Computed values

DFT (PBE) run on BiSb3Se3Te3 (Cm), (010) surface, 8.3 Å film finished: electron affinity = 4.0 eV
DFT (PBE) run on Li4BaP2 (I41/amd, tetragonal), neutral barium vacancy, 28-atom supercell, referenced to the pure elements (remark: doubtful: it includes the strain energy of another functional's geometry) finished: formation energy = 4.8 eV
DFT (PBE) run on NiFe (R-3m, rhombohedral), (11-20) slab, thickness t = 6.2 Å finished: density of states within about 0.2 eV of the Fermi level = 1.020 states/eV per atom, spin polarisation near the Fermi level = -64.08 %, largest spin moment on one atom = 3.062 μB
DFT (PBEsol) run on Si3C (P3m1, trigonal) finished: lattice constant a = 3.385 Å, lattice constant c = 17.90 Å
DFT-LDA run on PdPtTe2 (R3m, rhombohedral), neutral palladium-on-platinum antisite defect, 28-atom supercell, referenced to the pure elements (remark: doubtful: it includes the strain energy of another functional's geometry) finished: formation energy = -0.1 eV
optB88-vdW run on CuPt-type In0.5Ga0.5As, substitutional cadmium impurity at the indium site, 1 of 7 replaced (remark: doubtful: it includes the strain energy of another functional's geometry) finished: substitution energy = 0.7 eV
DFT (PBEsol) run on AgAlTe2 (P3m1) finished: formation energy = -0.2 eV/atom
r2SCAN+rVV10 run on HfZrN2 (R-3m), Pb substituting for Zr, 1 in 7 (remark: doubtful: it includes the strain energy of another functional's geometry) finished: substitution energy = 6.8 eV
DFT (PBE) run on germanium(IV) selenide (I-42d, tetragonal) finished: lattice constant a = 6.042 Å, lattice constant c = 9.651 Å, density = 4.347 g/cm³, mean distance to the nearest neighbour = 2.402 Å, shortest distance between two atoms = 2.402 Å [observed: a = 5.731, c = 9.691 Å (powder X-ray diffraction); GeSe2 (orthorhombic): density 4.345 g/cm³]
DFT (PBEsol) run on Fe, (110) film, about 14 Å thick, with Ni for the outermost Fe finished: work function = 4.9 eV
SevenNet-0 (machine-learned potential) run on tin(IV) oxide (P3121, trigonal), (0001) slab, thickness t = 6.4 Å finished: surface energy = 0.7 J/m2
PET-OMat-S (machine-learned potential) run on Hf2CN (R-3m, rhombohedral), neutral nitrogen self-interstitial, 28-atom supercell, referenced to the pure elements finished: formation energy = 2.7 eV
DFT (PBE) run on ordered Cs0.5Rb0.5Sb2S4 (P1, triclinic) finished: hole mass (harmonic mean over directions) = 1.461 m_e, energy of mixing from CsSb2S4 and RbSb2S4 in the P-1 structure = 1.206 meV/atom
PBE+D3(BJ) run on TaMoS4 (P-6m2, hexagonal), substitutional niobium impurity at the molybdenum site, -1.2% biaxial strain in the (0001) plane, 1/4 doping finished: lattice constant a = 3.188 Å, lattice constant c = 12.02 Å, mean distance from the doped site to its 6 nearest neighbours = 2.437 Å, change in volume per atom = -0.228 %
r2SCAN meta-GGA run on ordered Ge0.2Si0.8 (Cm, monoclinic), substitutional phosphorus impurity at the silicon site (site 6 of 8), 1 of 24 replaced finished: lattice constant b = 3.870 Å, lattice constant c = 9.463 Å, mean distance from the doped site to its 4 nearest neighbours = 2.358 Å, change in volume per atom = -0.781 %
DFT (PBEsol) run on ordered PtGe0.5Si0.5 (Pmma, orthorhombic), (100) slab, thickness t = 9.8 Å finished: density of states within about 0.2 eV of the Fermi level = 0.200 states/eV per atom
revPBE run on ordered ZnS0.75Se0.25 (P3m1, trigonal), (11-20) slab, thickness t = 7.7 Å finished: calculated band gap = 2.7 eV
DFT (PBE) run on In4AlGaP4As2 (P2, monoclinic), neutral arsenic-on-phosphorus antisite defect, 24-site supercell finished: calculated widest gap near the Fermi level = 0.647 eV, calculated gap between filled and empty levels = 0.647 eV
DFT (PBEsol) run on wurtzite aluminum monophosphide, (10-10) slab, thickness t = 6.7 Å finished: ionization potential = 5.8 eV
r2SCAN meta-GGA run on ordered TiMo0.5W0.5Si4 (C222, orthorhombic) finished: calculated band gap = 0.0 eV
r2SCAN meta-GGA run on tetragonal CsAuI3 perovskite (I4/mmm, tetragonal) (remark: doubtful: it includes the strain energy of another functional's geometry) finished: formation energy = -1.0 eV/atom
DFT (PBEsol) run on FeIrAl2 (Fm-3m, cubic), (110) slab, thickness t = 6.2 Å finished: magnetic moment = 0.5 μB/atom
DFT (PBE) run on AlBN2 (Cm, monoclinic), (010) slab, thickness t = 5.3 Å finished: electron affinity = 3.1 eV
r2SCAN meta-GGA run on ordered Hf0.25Zr0.25Ti0.5O2 (Pmm2, orthorhombic), substitutional phosphorus impurity at the oxygen site (site 4 of 8), 1 of 16 replaced (remark: doubtful: it includes the strain energy of another functional's geometry) finished: substitution energy = 8.3 eV